First-principles data

With optB88-vdW, we obtain for Ti2ZrN3 (No. 71) (uniaxial strain ε = -3% along [010]) a density of states within about 0.2 eV of the Fermi level of 0.414 states/eV per atom, an energy relative to the unstrained cell of 15.74 meV/atom and a uniaxial stress, positive in tension of -16.38 GPa. With PBE+D3(BJ), we obtain for AgLi3 (No. 225) (under biaxial strain of +1.6% in the (001) plane) a volume of 15.2 Å³ per atom. With DFT (PBE), we obtain for Cd2SnF6 (No. 63) a computed band gap of 2.25 eV. With WC, we obtain for NbKO3 (No. 221) a mean electron mass of 0.37 electron masses. With hybrid DFT (HSE06), we obtain for a sheet of WMoSTe3 (remark: doubtful) an ionization potential of 4.99 eV. With DFT (r2SCAN), we obtain for ordered Sc0.8Ga0.2N (No. 160) a volume of 13.9 Å³ per atom. Calculations on ordered Ga0.5Al0.5P0.25As0.75 (No. 160) with hybrid DFT (HSE06) yield a computed smallest direct gap of 1.799 eV. With PET-OMat-S (machine-learned potential), we obtain for rutile VO2 (No. 136) (uniaxial strain ε = -1.5% along [001]) (remark: doubtful: it relaxed to a cell whose proportions differ from the given one's by over 8%) an energy relative to the unstrained cell of 1.878 meV/atom and a uniaxial stress, positive in tension of -3.659 GPa. Calculations on ordered Sn0.3Si0.2Ge0.5 (No. 160) (uniaxially strained by +1.6% along [0001], zero transverse strain) with DFT (PBE) yield a density of states within about 0.2 eV of the Fermi level of 0.074 states/eV per atom, an energy relative to the unstrained cell of 2.215 meV/atom and a uniaxial stress, positive in tension of 1.702 GPa. Calculations on MoNb2N3 (P-62m) with DFT (PBE) yield a computed band gap of 0.00 eV. With SevenNet-l3i5+D3(BJ) (machine-learned potential), we obtain for zincblende HfC (No. 216) (uniaxial strain ε = -1.2% along [111]) an energy relative to the unstrained cell of 1.015 meV/atom and a uniaxial stress, positive in tension of -1.690 GPa. With DFT (PBEsol), we obtain for MgTiO3 (P4mm) (remark: doubtful) a hole mass (harmonic mean over directions) of 1.341 m_e. Calculations on cubic Heusler Mn3Ge (No. 225) with revTPSS (remark: doubtful: it includes the strain energy of another functional's geometry) yield an energy relative to the P63/mmc structure of -74.84 meV/atom. With DFT (r2SCAN), we obtain for Sc2CO (No. 166) (under biaxial strain of -0.8% in the (0001) plane) a strain normal to the (0001) plane of 0.360 %. Calculations on AlGa6N3As4 (No. 160) with DFT (PBEsol) yield a volume of 17.5 Å³ per atom. Calculations on NbP (No. 109) (pressurized to 4 GPa) with hybrid DFT (HSE06) (remark: doubtful: the step to a band edge, which was taken from another method's bands, may not hold here) yield a computed band gap of 0.00 eV. As measured, NbP (I41md) at ambient pressure has a band gap of 0 eV (a metal, no gap). With PET-OMat-S (machine-learned potential), we obtain for TlAgNiF4 (I4mm) a volume of 15.5 Å³ per atom. With DFT (PBE), we obtain for Al2TiYO6 (No. 121) an energy of formation of -2.94 eV per atom. With DFT-LDA, we obtain for PtTiS4 (No. 164) (remark: doubtful: it includes the strain energy of another functional's geometry) an energy of formation of -0.98 eV per atom. With DFT (PBEsol), we obtain for TaVO4 (No. 36) a lattice constant a of 3.518 Å, a lattice constant b of 16.01 Å, a lattice constant c of 4.887 Å, a density of 7.139 g/cm³ and a mean distance to the nearest neighbour of 1.928 Å. With DFT-LDA, we obtain for ordered KTa0.5Nb0.5O3 (No. 123) a volume of 12.4 Å³ per atom. With DFT-LDA, we obtain for MnTe (No. 194) (uniaxial strain ε = -1% along [11-20]) (remark: not the ground state) a net moment of 1.69 μB per atom. With DFT (r2SCAN), we obtain for an isolated sheet of SnMo3Se8 (remark: doubtful) a work function of 5.41 eV. With SCAN, we obtain for BiIn3Se2Te4 (Imm2) (remark: doubtful: it includes the strain energy of another functional's geometry) an energy of formation of -0.15 eV per atom. Calculations on CuAg (No. 156) (under biaxial strain of -0.75% in the (11-20) plane) with DFT (r2SCAN) yield a density of states within about 0.2 eV of the Fermi level of 0.272 states/eV per atom, a mean Fermi velocity of 11.85 10⁵ m/s and a mean in-plane stress, positive in tension of -1.172 GPa. Calculations on TiWHf2O8 (No. 35) (uniaxial strain ε = -2.4% along [001]) with PET-OMat-S (machine-learned potential) yield a volume of 12.0 Å³ per atom. Calculations on an isolated sheet of Sb3GaSe4Te2 (in-plane strain: +1%, biaxial) with DFT (PBE) yield an energy relative to the unstrained cell of 0.773 meV/atom and a mean in-plane stress, positive in tension of 0.419 N/m. With AM05, we obtain for SnZrBa2O6 (No. 123) (with the lattice vectors of Pb2ZrSnO6) a mean electron mass of 0.32 electron masses. With WC, we obtain for an isolated sheet of InSbSeTe2 an energy of formation of -0.21 eV per atom. Calculations on fcc Ir (Fm-3m) (at 10 GPa) with PET-OMAD-S (machine-learned potential) yield a volume of 13.7 Å³ per atom. Experiment gives Ir (Fm-3m) at ambient pressure a volume of 14.15 Å³/atom (diffraction). With rigid-ion Morse (force field), we obtain for MgSiO3 (C2/m) (+1.5% biaxial strain in the (100) plane) a lowest optical phonon at the zone centre (negative if imaginary) of 157.7 cm⁻¹. With DFT (r2SCAN), we obtain for an isolated sheet of BSb (in-plane strain: +1%, biaxial) (remark: without LO-TO splitting) a top optical phonon of 696 cm⁻¹.